[PET-MAD-S 1.6 (machine-learned potential)] ZrPtGa [P6_3/mmc, hexagonal]: wavenumber of the lowest-lying optical phonon at the Brillouin zone centre (negative if imaginary) = -58.35 cm^-1
[MACE-MPA-0 (machine-learned potential)] Ge7Si [Cm, monoclinic], +2.25% shear strain between [100] and [010]: wavenumber of the lowest-lying optical phonon at the Brillouin zone centre (negative if imaginary) = 70.29 cm^-1
[LC-ωPBE] palmierite-type Sr3V2O8: calculated minimum direct band gap = 11.07 eV [experiment: band gap = 3.45 eV (powder, 295 K, UV-visible diffuse reflectance)]
[HSE06] IrAl5 [Pmmm, orthorhombic] (remark: without LO-TO splitting): ω_max(Γ) = 406 cm^-1